Calculated properties

HSE06 run on KSrBi in P4/nmm, tetragonal finished: calculated direct band gap = 1.23 eV
HSE06 run on NaAgO in I4/mmm, tetragonal finished: calculated direct band gap = 2.64 eV
HSE06 run on NaLaTe4 in P4/nbm, tetragonal finished: calculated direct band gap = 1.71 eV
r²SCAN run on Sr2Ag2NiO2Se2 in I4/mmm, tetragonal finished: calculated direct band gap = 0.87 eV
r²SCAN run on InGaTe2 in R3m finished: calculated direct band gap = 0.63 eV
HSE06 run on AlP in P42/mnm finished: calculated direct band gap = 2.58 eV, crystal density = 2.24 g/cm^3, decomposition energy (negative if stable) = 70 meV atom⁻¹ [experiment: AlP (F-43m): smallest direct gap 3.6 eV (298 K); AlP (cubic, F-43m): density 2.4 g/cm³ (300 K)]
HSE06 run on CsCaBi in Pnma, orthorhombic finished: calculated direct band gap = 1.62 eV
HSE06 run on AlSbO4 (aluminum antimonate) in Cmmm, orthorhombic finished: calculated direct band gap = 3.82 eV
HSE06 run on ZnP2N4 in I-42d, tetragonal finished: calculated direct band gap = 5.13 eV
HSE06 run on zircon-type LuPO4 in I41/amd finished: calculated direct band gap = 7.99 eV, crystal density = 6.46 g/cm^3, decomposition energy (negative if stable) = -171 meV atom⁻¹ [experiment: optical gap 8.6 eV (host exciton creation energy), density 6.53 g/cm³]
HSE06 run on KBiTe2 in I4/mcm, tetragonal finished: calculated direct band gap = 1.04 eV
r2SCAN+U run on Cs3NiO2(O2)2 in P-1 finished: calculated direct band gap = 0.84 eV
r2SCAN+U run on BaYFe2O5 in Pmma, orthorhombic finished: calculated direct band gap = 1.42 eV
PBE run on Li2CdSiO4 in Pmn21, orthorhombic finished: calculated direct band gap = 3.00 eV
r²SCAN run on Na3Ba2V2Se8 in P1, triclinic finished: calculated direct band gap = 0.39 eV
HSE06 run on NaCu3Se2 in P2/c, monoclinic finished: calculated direct band gap = 1.53 eV, crystal density = 4.93 g/cm^3, decomposition energy (negative if stable) = 41 meV atom⁻¹